First-principles data

Crystal	Space group	System	Functional	Remark	Result	experiment
Na2O	Fm-3m	-	DFT (PBEsol)	-	computed band gap 1.94 eV	-
magnesium zinc oxide (MgZn₂O₃)	No. 119	[001] axis strained uniaxially by +4.5%	RPBE+D3	-	hole effective mass (harmonic mean over directions) 0.699 m₀	-
GaB₂N₂P	No. 119	+2.4% equibiaxial strain in (001)	DFT (r2SCAN)	-	computed band gap 1.24 eV	-
K₂Li₂TeS	No. 74	-	DFT (PBEsol)	-	static dielectric constant 10.7	-
intermetallic SrPb	No. 123	-	DFT (PBEsol)	-	density of states within about 0.4 eV of the Fermi energy 0.438 states/eV per atom; G_VRH 20.52 GPa; VRH-averaged elastic modulus E 50.97 GPa; maximum zone-centre phonon frequency ω_max of the modelled cell 137.7 1/cm; polycrystalline Poisson's ratio ν (Hill average) 0.242; polycrystalline longitudinal sound velocity 2.834 km s⁻¹	-
hafnium molybdenum nitride (HfMo₃N₄)	No. 187	-	PET-MAD-S 1.6 (machine-learned potential)	-	formation energy per atom -0.67 eV per atom	-
Li₄ClF₃	No. 221	-	HSE06@PBE	-	computed band gap 9.30 eV	-
alpha-Sn	Fd-3m	at 1.5 GPa	DFT (PBE)	-	density of states within about 0.2 eV of the Fermi energy 0.067 states/eV per atom	-
intermetallic TiCuAl₂	No. 156	-	rev-vdW-DF2	doubtful	Fermi-surface average of vF 2.672 10⁵ m/s	-
Ti₃HfCN₃	No. 99	-	GFN1-xTB (tight binding)	-	bulk modulus B 226 GPa	-
zinc-blende BeS	F-43m	-	DFT (PBEsol)	without LO-TO splitting	highest-frequency Γ mode without LO–TO splitting 579 1/cm	-
platinum nickel silicide (PtNiSi₄)	No. 166	-	LDA (VWN)	-	density of states within about 0.2 eV of the Fermi energy 0.326 states/eV per atom	-
TiWN2	P-6m2	-	AM05	-	density of states within about 0.2 eV of the Fermi energy 0.220 states/eV per atom; Fermi-surface average of vF 2.398 10⁵ m/s	-
wurtzite ZnO	P63mc	-	DFT-LDA	-	effective mass of electrons 0.17 m₀	electron mass = 0.27 m_e (mean value)
calcium carbide (CaC₂)	No. 139	+1.6% equibiaxial strain in (100)	PET-OMAD-S (machine-learned potential)	without LO-TO splitting	highest-frequency Γ mode without LO–TO splitting 1842 1/cm	unstrained CaC2 (I4/mmm): highest zone-centre phonon = 1864 cm⁻¹ (powder, Raman at room temperature)
HfZr2CN2	I4mm	-	DFT (PBEsol)	-	average volume per atom 12.0 Å^3/atom	-
TaW2	P-3m1	-	DFT-LDA	doubtful: it includes the strain energy of another functional's geometry	formation energy per atom -0.09 eV per atom	-
FeSi-type RuSi	No. 198	-	DFT (PBEsol)	doubtful: the gap is so narrow that the bands may be inverted	hole effective mass (harmonic mean over directions) 1.210 m₀	-
Na	No. 229	+1% equibiaxial strain in (110)	DFT (PBEsol)	-	density 1.043 g/cm^3; out-of-plane strain normal to (110) -1.223 %	unstrained Na (β, bcc, Im-3m): density = 0.97 g/cm³ (293 K)
antifluorite Na₂Se	No. 225	+1% equibiaxial strain in (111)	GW (G0W0@PBE)	-	computed band gap 3.48 eV	-
SnGeSi₄	No. 119	-	PET-OMAD-S (machine-learned potential)	-	softest optical mode frequency at q = 0 (negative if unstable) 70.56 1/cm; isotropic average of the lattice thermal conductivity tensor at 300 K 27.08 W m-1 K-1; phonon thermal conductivity κph in the plane normal to c at 300 K 31.57 W m-1 K-1; average lattice thermal conductivity of the isotopically pure crystal at 300 K 29.75 W m-1 K-1	-
ZrTiN	Pmn21	-	DFT (PBEsol)	-	bulk modulus B 198 GPa	-
CuPt-type In₀.₅Ga₀.₅P	-	-	DFT (PBE)	-	formation energy per atom -0.30 eV per atom	-
AlBP₂	No. 115	-	DFT (PBE)	-	hole effective mass (harmonic mean over directions) 0.318 m₀	-